Simulation summary

According to HISS, GeZr₃C₃Sn [Amm2, no. 38] has a near-Fermi-level density of states (DOS, window half-width ≈ 0.2 eV) of 0.275 states/eV per atom. At the HSE06 hybrid DFT level, Cu₂TlCsBr₃Cl [P1, no. 1] (biaxially strained by +2.4% in the (001) plane, cell otherwise fixed) shows a calculated minimum direct energy gap of 3.964 eV. At the DFT (PBEsol) level, GaAlInB2N5 [Cm] shows an εs of 14.1. According to HSE06 hybrid DFT, Ca4Zn3HgAs4 [P1] has a formation energy per atom of -0.83 eV per atom. According to DFT (PBEsol), ordered Zn₀.₄Hg₀.₆Te [I-4m2, no. 119] has a compression modulus of 45 GPa. According to r2SCAN meta-GGA, NiGdO₃ [R-3c, no. 167] has a magnetic moment of 1.60 μB per atom. Experimentally, NiGdO3 (Pnma) has a saturation moment per atom of 1.5 μB (powder, in a saturating field, 2 K, magnetization to 14 T). According to r2SCAN meta-GGA, AuCs₂As [Cmcm, no. 63] (-1.5% (001) biaxial strain) has a d_max from Au to its first coordination shell of 2.499 Å and a strain perpendicular to the (001) plane of 1.666 %. At the MACE-MPA-0+D3(BJ) (machine-learned potential) level, Al₂AgCuC₂O₂Cl₈ [P1, no. 1] shows a VRH shear modulus G of 3.98 GPa, an E_VRH of 10.16 GPa, a maximum phonon frequency at Γ (simulation cell) of 2107 cm^-1 and a Poisson's ratio (Voigt–Reuss–Hill average) of 0.276.